{"formula": "SiGe", "sg": "Imm2", "expt.": "Si0.5Ge0.5 (diamond-type random alloy, Fd-3m): highest zone-centre phonon 490 cm⁻¹ (film, 300 K, Raman scattering)", "xc": "DFT (PBE)", "remark": "without LO-TO splitting", "highest zone-center phonon [cm-1]": 471}
{"formula": "titanium(III) nitride", "sg": "#225", "case": "using the ScN cell parameters", "expt.": "unstrained TiN (Fm-3m): shear modulus 176.2 GPa, Young's modulus 440 GPa, Poisson's ratio 0.25; unstrained TiN (cubic, Fm-3m): C11 625 GPa, C12 165 GPa, C44 163 GPa", "xc": "PET-OMat-S (machine-learned potential)", "shear modulus (Hill average) [GPa]": 88.82, "Young's modulus (Hill average) [GPa]": 217.8, "elastic constant C11 [GPa]": 197.3, "elastic constant C12 [GPa]": 100.1, "elastic constant C44 [GPa]": 132.9, "Poisson's ratio (Hill average)": 0.226}
{"formula": "Bi₃N₅", "sg": "#44", "xc": "PET-OMat-S (machine-learned potential)", "shear modulus (Hill average) [GPa]": 27.37, "Young's modulus (Hill average) [GPa]": 74.74, "Poisson's ratio (Hill average)": 0.366, "longitudinal speed of sound in a polycrystal [km/s]": 3.727, "transverse speed of sound in a polycrystal [km/s]": 1.715, "elastic Debye temperature [K]": 230.5}
{"formula": "SnMgO₂", "case": "two-dimensional (2D) nanosheet", "xc": "HSE06@PBE", "electron affinity [eV]": 2.74}